First-principles data

When BaSrTe2 [R3m] is calculated with DFT-PBEsol, the B<sub>0</sub> is 33 GPa.

We ran SevenNet-l3i5 (machine-learned potential) on a neutral arsenic monovacancy in Ca<sub>2</sub>AsH [#63] (32-atom cell, from the pure elements) and found that its formation energy is 2.69 eV.

When nickel gallium boride (Ni<sub>3</sub>GaB) [#166] is calculated with PET-OMat-S (machine-learned potential), the volume is 11.1 Å³/atom.

We ran r2SCAN+D4 on a neutral zinc monovacancy (site 1 of 5) in magnesium zinc sulfide (Mg<sub>2</sub>Zn<sub>5</sub>S<sub>7</sub>) [#160] (42-atom cell) and found that its net magnetic moment of the simulation cell (spin only) is 1.991 μ_B and its max. atomic spin moment m<sub>s</sub> is 0.366 μ_B.

We ran TM on niobium vanadium molybdenum silicide (NbVMo<sub>8</sub>Si<sub>6</sub>) [#5] and found that its electronic density of states near the Fermi level (within about 0.4 eV) is 0.633 states/eV per atom.

When alpha-nickel molybdate [#12] is calculated with AM05, the max. atomic spin moment m<sub>s</sub> is 1.490 μ_B. As measured, it has an ordered moment of 1.45 μB (for Ni, 1.5 K, neutron powder diffraction).

We ran hybrid DFT (HSE06) on the (0001) surface of Ru4Rh3 [P63/m] (6.4 Å film) and found that its electronic density of states near the Fermi level (within about 0.2 eV) is 1.143 states/eV per atom.

We ran optB88-vdW on the (100) surface of YPd2Ge2 [I4/mmm] (8.4 Å film) and found that its calculated bandgap is 0.00 eV.

We ran N12 on a (11-20)-oriented surface of strontium calcium copper phosphide (SrCaCu<sub>2</sub>P<sub>2</sub>) [#164] (8.0 Å film) and found that its ionization potential (IP) is 3.10 eV.

We ran r2SCAN+D3(BJ) on barium aluminum telluride (Ba<sub>2</sub>AlTe<sub>4</sub>) [#11] (remark: doubtful) and found that its electronic density of states near the Fermi level (within about 0.4 eV) is 0.033 states/eV per atom.

When K4NaLiB2P4 [Cm] is calculated with MACE-MPA-0 (machine-learned potential), the transverse sound velocity v<sub>t</sub> of the polycrystalline aggregate is 2.404 km/s and the Debye temperature from elastic wave velocities is 271.6 K.

When Mg<sub>5</sub>Ni intermetallic [#189] is calculated with hybrid DFT (HSE06), the electronic density of states near the Fermi level (within about 0.4 eV) is 0.328 states/eV per atom.

We ran DFT-PBEsol on a (11-20)-oriented surface of magnesium cadmium zinc selenide (MgCd<sub>2</sub>Zn<sub>2</sub>Se<sub>5</sub>) [#160] (8.3 Å film) and found that its surface energy γ is 0.35 J m⁻².

We ran BEEF-vdW on Ir<sub>4</sub>Ag<sub>2</sub>Rh intermetallic [#63] and found that its electronic density of states near the Fermi level (within about 0.4 eV) is 1.078 states/eV per atom.

We ran DFT (r2SCAN) on In substituting for Hf in Y2HfO5 [C2/c] (1 in 4) and found that its unit-cell edge length a is 11.83 Å, its unit cell dimension b is 5.508 Å, its c-axis length is 7.649 Å, its average of the 6 shortest interatomic distances from the doping site is 2.177 Å and its atomic volume change ΔΩ/Ω<sub>0</sub> is 0.735 %.

When a (110) film of RhCo intermetallic (about 9 Å thick ({100} on the underlying cubic axes)) is calculated with DFT (r2SCAN) (remark: doubtful), the electron work function is 4.76 eV.

When Sc substituting for Zr (site 1 of 2) in Hf3Zr4TaN8 [R-3m] (1 in 8) is calculated with DFT-PBEsol, the electronic density of states near the Fermi level (within about 0.4 eV) is 0.315 states/eV per atom.

When ThCr2Si2-type RbCo2Se2 [I4/mmm] is calculated with hybrid DFT (HSE06) (remark: doubtful: it includes the strain energy of another functional's geometry), the ΔE<sub>f</sub> is -0.83 eV per atom.

When a bismuth atom occupying a tellurium lattice site (site 2 of 2) in calcium indium telluride (CaIn<sub>2</sub>Te<sub>4</sub>) [#66] (1 in 16) is calculated with PET-OMat-S+D3(BJ) (machine-learned potential), the energy of substitution is 1.55 eV.

When AlSI [#31] is calculated with PET-OMat-S+D3(BJ) (machine-learned potential), the volume is 28.9 Å³/atom.

We ran DFT-PBEsol on TiSiGe [#13] and found that its volume is 14.7 Å³/atom.

When strontium platinum nickel oxide (Sr<sub>2</sub>PtNiO<sub>6</sub>) [#148] is calculated with HSEsol, the calculated bandgap is 0.69 eV.

We ran hybrid DFT (HSE06) on a (001)-oriented surface of Ni<sub>2</sub>B (dinickel boride) [#62] (12.5 Å film) (remark: doubtful: it includes the strain energy of another functional's geometry) and found that its surface energy γ is 2.16 J m⁻².

We ran GW (G₀W₀@PBEsol) on Cs<sub>2</sub>SnBr<sub>2</sub>Cl<sub>4</sub> [#139] and found that its calculated energy gap between occupied and unoccupied states is 4.304 eV.